We ran LDA on Sn₂TiSe₄Te₂ [C2/m] and found that its volume is 25.3 Å³/atom.
When ScAlTa2O8 [Cmmm] is calculated with WC, the hole mass (harmonic mean over directions) is 1.931 m_e.
When CrSiTe3 [R-3] is calculated with PBEsol+DMFT, the computed band gap is 0.64 eV. In the lab, it shows a band gap of 0.4 eV (layered rhombohedral R-3, single crystal, 300 K, UV-visible absorption).
When Na₂PdC₂ [P3̄m1] (under uniaxial strain of -3.6% in the [0001] direction, other dimensions fixed) is calculated with HSE12s, the computed smallest direct gap is 1.570 eV. When unstrained Na2PdC2 (P-3m1) is measured, the smallest direct gap is 2.09 eV (powder, diffuse reflectance).
We ran WC on Mn₂AlB₂ MAB phase and found that its density of states within about 0.4 eV of the Fermi level is 0.583 states/eV per atom, its spin polarisation near the Fermi level is 17.73 % and its largest spin moment on one atom is 0.406 μB. Experimentally, Mn2AlB2 (Cmmm) has an ordered moment of 0.71 μB (for Mn, 1.6 K, neutron powder diffraction).
When AgHS [Aem2] (under biaxial strain of -1.5% in the (100) plane) is calculated with rVV10, the volume is 18.8 Å³/atom.
We ran PBE0 on Pb₃SSe₂ [P3̄m1] and found that its computed band gap is 1.24 eV.
When Sn3GeSe4 [Cm] is calculated with rVV10, the hole mass (harmonic mean over directions) is 0.624 m_e, the shear modulus (Hill average) is 5.79 GPa, the Young's modulus (Hill average) is 15.63 GPa, the highest zone-centre vibration of the computed cell is 213.0 cm⁻¹, the energy of mixing from GeSe and SnSe in the I4/m structure is 4.651 meV/atom and the Poisson's ratio (Hill average) is 0.349.